GGA-PBEsol predicts that Hf₂WCN₂ (space group P3m1, #156) has a density of 14.31 g/cm³, a mean distance to the nearest neighbour of 2.216 Å, a lattice constant a of 2.997 Å, a lattice constant c of 8.663 Å and a mean distance from the Hf site to its 6 nearest neighbours of 2.291 Å. GGA-PBEsol gives ZnSe ((001) in-plane biaxial strain of -1.5%) a density of 5.417 g/cm³, a mean distance to the nearest neighbour of 2.432 Å, a shortest distance from Se to its first shell of neighbours of 2.432 Å, a longest distance from Se to its first shell of neighbours of 2.432 Å and a strain normal to the (001) plane of 1.795 %. When unstrained ZnSe (sphalerite, F-43m) is measured, the density is 5.28 g/cm³. GGA-PBEsol gives Li₂AgSn (space group F4̄3m, #216) a density of 5.905 g/cm³, a mean distance to the nearest neighbour of 2.800 Å, a lattice constant a of 6.467 Å and a mean distance from the Sn site to its 8 nearest neighbours of 2.800 Å. In the lab, it shows a = 6.552 Å (Li2EX series). GGA-PBEsol gives InP (ε_[001] = -2.25%, uniaxial) a density of 4.797 g/cm³, a mean distance to the nearest neighbour of 2.541 Å, a shortest distance from In to its first shell of neighbours of 2.541 Å, a longest distance from In to its first shell of neighbours of 2.541 Å and a mean transverse strain of 0.820 %. When unstrained InP (zincblende, F-43m) is measured, the density is 4.78 g/cm³. GGA-PBEsol gives KF (space group Fm3̄m, #225) a density of 2.579 g/cm³, a mean distance to the nearest neighbour of 2.655 Å, a lattice constant a of 5.309 Å and a mean distance from the F site to its 6 nearest neighbours of 2.655 Å. In experiments on it, the density is 2.48 g/cm³ (carobbiite) and a = 5.34 Å (298 K, x-ray diffraction). GGA-PBEsol gives CaCP₂ (space group R3̄m, #166) a density of 1.808 g/cm³, a mean distance to the nearest neighbour of 1.963 Å, a lattice constant a of 4.585 Å, a lattice constant c of 17.26 Å and a mean distance from the P site to its first shell of neighbours of 1.644 Å. GGA-PBEsol predicts that zinc blende BAs ((001) in-plane biaxial strain of +1.5%) has a density of 5.109 g/cm³, a mean distance to the nearest neighbour of 2.084 Å, a shortest distance from B to its first shell of neighbours of 2.084 Å, a longest distance from B to its first shell of neighbours of 2.084 Å and a strain normal to the (001) plane of -0.793 %. In the lab, unstrained BAs (F-43m) shows a density of 5.22 g/cm³. GGA-PBEsol gives PdS (space group P4₂/mmc, #131) a density of 6.256 g/cm³, a mean distance to the nearest neighbour of 2.310 Å, a lattice constant a of 3.475 Å, a lattice constant c of 6.089 Å and a mean distance from the Pd site to its 4 nearest neighbours of 2.310 Å. Measurements on PdS (vysotskite, P42/m) find a density of 6.731 g/cm³ (from unit cell). r²SCAN gives vacancy-ordered double perovskite Cs₂SnCl₆ ((001) in-plane biaxial strain of +1%) a density of 3.433 g/cm³, a mean distance to the nearest neighbour of 2.732 Å, a shortest distance from Cs to its first shell of neighbours of 3.703 Å, a longest distance from Cs to its first shell of neighbours of 3.737 Å and a strain normal to the (001) plane of -0.939 %. GGA-PBEsol gives PdCuSnSb (space group P3m1, #156) a density of 8.857 g/cm³, a mean distance to the nearest neighbour of 2.660 Å, a lattice constant a of 4.113 Å, a lattice constant c of 5.252 Å and a mean distance from the Cu site to its 8 nearest neighbours of 2.681 Å. GGA-PBEsol predicts that Pt₂Si₃ (space group P3̄m1, #164) has a density of 9.970 g/cm³, a mean distance to the nearest neighbour of 2.469 Å, a lattice constant a of 3.969 Å, a lattice constant c of 5.792 Å and a mean distance from the Si site to its first shell of neighbours of 2.761 Å. GGA-PBEsol predicts that Pd2BC2 (space group I4/mmm) has a density of 8.089 g/cm³, a mean distance to the nearest neighbour of 1.714 Å, a lattice constant a of 3.158 Å, a lattice constant c of 10.20 Å and a mean distance from the Pd site to its 5 nearest neighbours of 2.212 Å.